Simulation summary

According to DFT-PBE, a neutral Nb vacancy in Ti2NbN3 (space group I4/mmm) (30-atom cell) has a density of states within about 0.4 eV of the Fermi level of 0.402 states/eV per atom.

At the rev-vdW-DF2 level, a neutral tellurium vacancy in Hf3 S2 Se3 Te1 (space group P3m1, no. 156) (36-atom cell) (remark: doubtful) shows a density of states within about 0.4 eV of the Fermi level of 0.251 states/eV per atom.

According to DFT-PBE, the (111) surface of L12 Pt3Mn (space group Pm-3m) (11.3 Å film) has a magnetic moment of 1.13 μB/atom.

At the DFT-PBE level, a (010) slab of ordered Sr₀.₆Ca₀.₄O (space group C2/m, no. 12) (3.5 Å film) (remark: doubtful) shows a calculated smallest direct gap of 2.780 eV.

According to revPBE, a (112̄0) slab of Ag3 In1 (space group P6̄m2, no. 187) (6.1 Å film) (remark: doubtful) has a density of states within about 0.2 eV of the Fermi level of 0.345 states/eV per atom.

According to DFT-r2SCAN, lead on the silver site (next to 6 Ag and 6 Al) in Ag5 Al5 Cu2 (space group P3m1, no. 156) (20% Pb) has a density of states within about 0.4 eV of the Fermi level of 0.347 states/eV per atom.

According to DFT-PBEsol, Al1 Lu1 Mg1 Y1 (space group F4̄3m, no. 216) has a density of states within about 0.2 eV of the Fermi level of 0.577 states/eV per atom, a mean Fermi velocity of 3.744 10⁵ m/s, a shear modulus (Hill average) of 37.92 GPa, a Young's modulus (Hill average) of 94.08 GPa, an elastic constant C11 of 82.48 GPa and an elastic constant C12 of 49.41 GPa.

According to DFT-PBE, YScSi2O7 (space group C2) has a volume of 12.5 Å³/atom.

At the PBE+U level, Nb1 O8 Ti1 V2 (space group Pmmm, no. 47) shows a density of states within about 0.4 eV of the Fermi level of 0.218 states/eV per atom, a spin polarisation near the Fermi level of 72.84 % and a largest spin moment on one atom of 1.495 μB.

According to rev-vdW-DF2, an isolated sheet of 2H-MoTe₂ (space group P6₃/mmc, no. 194) (2 layers) (remark: doubtful) has a hole mass (harmonic mean over directions) of 2.614 m_e.

According to DFT-PBEsol, the (110) surface of Fe5Co2 (space group C2/m) (11.5 Å film) has a work function of 4.59 eV.

According to DFT-PBE, a (001) slab of Al2 Ga2 Ge1 O8 (space group C2/m, no. 12) (7.6 Å film) has an ionization potential of 6.64 eV.

According to SevenNet-0+D3(BJ) (machine-learned potential), an isolated sheet of orthorhombic Sb₂Se₃ (2 layers) has a cleavage energy of 0.50 J/m2.

According to SCAN, InAl2N3 (space group Cm) has a volume of 11.9 Å³/atom.

According to DFT-r2SCAN, a neutral barium vacancy (site 1 of 2) in Ba3 O9 Ta1 Ti2 (space group P4/mmm, no. 123) (30-atom cell, from the pure elements) (remark: doubtful: it includes the strain energy of another functional's geometry) has a formation energy of 4.39 eV.

According to HSE06@PBE, a (112̄0) slab of ordered ZnSe₀.₅Te₀.₅ (space group R3m, no. 160) (4.2 Å film) has a calculated band gap of 3.21 eV. In experiments on bulk ZnSe0.5Te0.5 (alloy, F-43m), the band gap is 2.12 eV.

According to DFT-PBEsol, Ge substituting for Si (next to 2 Si, 3 Ti and 4 Zr) in ZrTiSi2 (space group Pmn21) (1 in 16) has a density of states within about 0.4 eV of the Fermi level of 0.365 states/eV per atom.

According to DFT (LDA), LiZnPS4 (space group I-4) has a calculated widest gap near the Fermi level of 2.405 eV and a calculated gap between filled and empty levels of 2.405 eV. When it is measured, the optical gap is 3.38 eV (at an unstated temperature).

According to PET-OMat-S (machine-learned potential), wurtzite BP (space group P63mc) has a volume of 11.8 Å³/atom. As measured, BP (F-43m) has a volume of 11.68 Å³/atom (diffraction).

At the r2SCAN+D3(BJ) level, a sheet of BiSbTe3 (space group R3m) (2 layers) (remark: doubtful) shows an electron affinity of 4.33 eV.

According to DFT-r2SCAN, B1 C3 Nb6 (space group C2, no. 5) has a density of states within about 0.4 eV of the Fermi level of 0.384 states/eV per atom.

According to HSEsol, As3 B2 Ga1 (space group Cmc2₁, no. 36) has a calculated band gap of 1.46 eV.

At the PBE+D3(BJ) level, a neutral oxygen interstitial defect in Nb1 S3 Se1 W1 (space group P3m1, no. 156) (24-atom cell) shows a largest shift of a host atom of 0.745 Å.

According to DFT-PBEsol, the (10-10) surface of WMoN2 (space group P-3m1) (9.8 Å film) has a surface energy of 2.25 J/m2.